When Pb4ZnS4Te in Imm2 is calculated with r2SCAN, the volume is 33.4 Å³/atom.
When AgAuCaGeTe4 in I-4 is calculated with GAM, the formation energy is -0.30 eV/atom.
When ordered Mg0.4Zn0.6 in #166 is calculated with r2SCAN, the density of states within about 0.2 eV of the Fermi level is 0.355 states/eV per atom.
When Ti4ZnC2Sb in #187 (at the lattice parameters of Ti4AuC2Sb) is calculated with r2SCAN, the mean distance to the nearest neighbour is 2.319 Å and the mean distance from the Zn site to its 12 nearest neighbours is 3.002 Å.
We ran r2SCAN on PdPtAuCu2 in Cm and found that its lattice constant a is 8.357 Å, its lattice constant b is 3.925 Å, its lattice constant c is 5.841 Å, its density is 14.58 g/cm³, its mean distance to the nearest neighbour is 2.627 Å and its β of the conventional cell is 131.9 °.
We ran r2SCAN+D3(BJ)-ATM on YOI in #166 and found that its formation energy is -3.08 eV/atom.
When alpha-AgGaO2 (+1.5% shear deformation between [11-20] and [0001]) is calculated with PET-OMAD-S+D3(BJ) (machine-learned potential) (remark: without LO-TO splitting), the highest zone-center phonon frequency is 659 cm-1. Experiment gives unstrained AgGaO2 (3-layer polytype, R-3m) a highest zone-centre phonon of 674 cm⁻¹ (powder, Raman).
When ordered Mg0.75Zn0.25O in #65 ((001) plane strained biaxially by -2%) is calculated with LDA, the energy relative to the unstrained cell is 9.248 meV/atom and the mean in-plane stress, positive in tension is -8.264 GPa.
We ran HSE06 on ordered Cu2ZnSi0.5Ge0.5S4 in #6 (at the lattice parameters of Cu4Cd2SiGeS8) (remark: without LO-TO splitting) and found that its highest zone-center phonon frequency is 493 cm-1.
We ran PET-OMAD-S (machine-learned potential) on SrSn2Se3 in #164 and found that its bulk modulus is 48 GPa.
When Ti5WSb2 in #115 is calculated with LDA, the formation energy is -0.37 eV/atom.
When TaTiGe2Si2 in #12 is calculated with r2SCAN, the density of states within about 0.2 eV of the Fermi level is 0.449 states/eV per atom, the Drude plasma energy (mean over directions) is 5.268 eV and the resistivity times mean free path, ρλ (mean over directions) is 11.60 10⁻¹⁶ Ω m².
When LaNbO4 in I41/a (+1.5% uniaxial strain along [001]) is calculated with HSE06, the computed band gap is 5.78 eV. Measurements on unstrained LaNbO4 (monoclinic fergusonite, C2/c) find a band gap of 4.35 eV (powder, UV-vis diffuse reflectance).
We ran PET-OMAD-S (machine-learned potential) on In5B2AsSb6 in #160 and found that its formation energy is 0.23 eV/atom.
We ran HSE06 on ZrV4W in #216 and found that its volume is 15.0 Å³/atom.
We ran HSE06 on cubic AlN in #216 (uniaxially strained by +1.5% along [111]) and found that its computed smallest direct gap is 5.407 eV. Measurements on AlN (F-43m) find a smallest direct gap of 5.93 eV (film, spectroscopic ellipsometry).